{"formula": "CoW", "sg": "P4/mmm", "xc": "r2SCAN+rVV10", "V/N [Å³/atom]": 13}
{"formula": "Ba2Cd2Au4ZnCu", "sg": "C222", "xc": "r2SCAN+SOC", "V/N [Å³/atom]": 24}
{"formula": "InGa2Ge", "sg": "R-3m", "xc": "PBEsol", "elastic constant C44 [GPa]": -1.38, "orientationally averaged unscreened plasma frequency [eV]": 10.33, "ωp (basal plane) [eV]": 10.57, "intraband plasma frequency ωp (E ∥ c) [eV]": 9.832, "orientation-averaged ρλ product [10⁻¹⁶ Ω m²]": 6.541, "(ρλ)_ab [10⁻¹⁶ Ω m²]": 6.287}
{"formula": "Rb2TeF4Br2", "sg": "I4/mmm", "xc": "vdW-DF3-opt2", "orientationally averaged effective hole mass (harmonic average) [m_e]": 0.601, "G_Hill [GPa]": 3.44, "Young's modulus (Voigt–Reuss–Hill average) [GPa]": 9.67, "elastic constant C11 [GPa]": 26.88, "elastic constant C12 [GPa]": 7.39}
{"formula": "InCuSe2", "sg": "I-42m", "xc": "r2SCAN+D4", "orientationally averaged effective hole mass (harmonic average) [m_e]": 2.332, "experiment": "InCuSe2 (chalcopyrite, I-42d): hole mass = 0.71 m_e (300 K)"}
{"formula": "Zn5CdMgO7", "sg": "R3m", "xc": "PBEsol+U", "V/N [Å³/atom]": 12}
{"formula": "CoFeTa4", "sg": "I422", "case": "under +1.5% shear between [110] and [001]", "xc": "EAM (force field)", "energy difference ΔE with respect to the unstrained lattice [meV atom⁻¹]": 0.580, "shear stress [GPa]": 0.811}
{"formula": "NaTlO2", "sg": "R3m", "xc": "SOGGA", "orientationally averaged effective hole mass (harmonic average) [m_e]": 1.178}
{"formula": "wurtzite-derived Zn2PN3", "case": "+2% strain along [100], no Poisson relaxation", "xc": "PBEsol", "calculated Eg (direct) [eV]": 3.293}
{"formula": "Cd4ZnSe5", "sg": "I-4m2", "xc": "PET-OMAD-S (machine-learned potential)", "formation energy from the elements [eV per atom]": -0.6}
{"formula": "Cu3AsS4", "sg": "Pmn21", "case": "+0.5% biaxial strain in the (100) plane", "xc": "r2SCAN", "lowest Γ-point phonon frequency excluding acoustic modes (imaginary reported as negative) [cm^-1]": 63.36}
{"formula": "VTaZr2N4", "sg": "P3m1", "xc": "PBEsol", "elastic constant C44 [GPa]": 102.5, "polycrystalline Poisson's ratio ν (Hill average)": 0.292, "polycrystalline longitudinal sound velocity [km s⁻¹]": 7.239, "isotropic aggregate VS [km s⁻¹]": 3.922, "θD from elastic constants [K]": 593.4}
{"formula": "Sn2Rh3Sr", "sg": "P6mm", "xc": "SOGGA", "V/N [Å³/atom]": 20}
{"formula": "SbSCl", "sg": "P3m1", "xc": "rev-vdW-DF2", "remark": "without LO-TO splitting", "top zone-centre optical mode [cm^-1]": 283}
{"formula": "In2Zr4BN", "sg": "P-3m1", "xc": "PBEsol", "elastic constant C33 [GPa]": 218.9, "elastic constant C44 [GPa]": 75.95, "polycrystalline Poisson's ratio ν (Hill average)": 0.243, "polycrystalline longitudinal sound velocity [km s⁻¹]": 5.587, "isotropic aggregate VS [km s⁻¹]": 3.254, "θD from elastic constants [K]": 409.1}
{"formula": "NbSc2LiO6", "sg": "R3", "xc": "GW (G₀W₀@r2SCAN)", "calculated electronic band gap [eV]": 5.8}
{"formula": "CuSr2", "sg": "I4/mcm", "xc": "HSE06", "remark": "doubtful: it includes the strain energy of another functional's geometry", "formation energy from the elements [eV per atom]": 0.0}
{"formula": "InNiRhCd", "sg": "F-43m", "xc": "PBEsol+DMFT", "highest long-lived on-site d-electron moment in the paramagnetic (PM) phase [μB]": 0.108, "maximum equal-time d-shell moment [μB]": 1.090, "quasiparticle mass renormalization": 1.316}
{"formula": "L10 CoPt", "sg": "P4/mmm", "case": "+1.2% uniaxial strain along [110]", "xc": "MACE-MPA-0 (machine-learned potential)", "V/N [Å³/atom]": 14, "experiment": "unstrained CoPt (P4/mmm): volume = 13.34 Å³/atom (diffraction)"}
{"formula": "tetragonal TiBaO3", "xc": "r2SCAN", "V/N [Å³/atom]": 13, "experiment": "volume = 12.86 Å³/atom (diffraction)"}
{"formula": "In2STe2", "sg": "Cc", "xc": "r2SCAN+D4", "mean electronic dielectric constant ε∞": 7.086, "n_avg (long-wavelength limit, mean over directions)": 2.662}
{"formula": "Na3Ag2AuF6", "sg": "C2/m", "case": "-0.8% biaxial strain in the (001) plane", "xc": "SevenNet-0 (machine-learned potential)", "energy difference ΔE with respect to the unstrained lattice [meV atom⁻¹]": 0.277, "average in-plane normal stress (+ tensile, − compressive) [GPa]": -0.337}
{"formula": "double perovskite TaAlSr2O6", "case": "-1.2% axial strain in the [001] direction", "xc": "PBEsol", "energy difference ΔE with respect to the unstrained lattice [meV atom⁻¹]": 1.545, "σ (uniaxial, tension positive) [GPa]": -3.368}
{"formula": "Cd2Si2Bi3Sb", "sg": "C2", "xc": "PBEsol+D3(BJ)", "V/N [Å³/atom]": 30}